Calculated properties

Formula & Symmetry & Case & Method & Mean atomic volume [Å^3/atom] & experiment \\
\hline
paraguanajuatite (bismuth selenide) & - & under 6 GPa pressure & r²SCAN+rVV10 & 26.0 & Bi2Se3 (R-3m) at ambient pressure: volume = 28.38 Å³/atom (diffraction) \\
Mg₂HgSeTe₂ & P3m1, no. 156 & - & PBEsol & 31.4 & - \\